DFT results

Task: estimate the HSE03 result for Zn5C2Te [P-62m] (-3% biaxial strain in the (0001) plane).
Answer: calculated electronic band gap 0.51 eV

Task: estimate the rev-vdW-DF2 result for BePbF4 [Pnma] (at 1 GPa).
Answer: calculated electronic band gap 5.20 eV

Task: estimate the revPBE result for Pt3Al4 [C2/m].
Answer: calculated electronic band gap 0.00 eV

Task: estimate the DFT (LDA) result for ordered ZrSi0.5Ge0.5 [Pmn21] (-3% biaxial strain in the (001) plane).
Answer: calculated electronic band gap 0.00 eV

Q: What does hybrid DFT (HSE06) give for Sn6S5Se [Amm2] (at 1 GPa)?
A: The calculated electronic band gap is 0.31 eV.

Q: What does PBE0@PBE give for ZnTe (+1.5% uniaxial strain along [110])?
A: The calculated electronic band gap is 2.58 eV.
Experimentally, unstrained ZnTe (F-43m) has a band gap of 2.26 eV (298 K).

Task: estimate the hybrid DFT (HSE06) result for ordered RuGe0.5Si0.5 [P21] (remark: doubtful: the step to a band edge, which was taken from another method's bands, may not hold here).
Answer: calculated electronic band gap 0.55 eV
Measurements on RuGe0.5Si0.5 (alloy, P213) find a band gap of 0.2 eV (electrical transport).

Task: estimate the DFT (PBEsol) result for ordered Ta0.5Nb0.5N [P-6m2] (at 12 GPa).
Answer: calculated electronic band gap 0.00 eV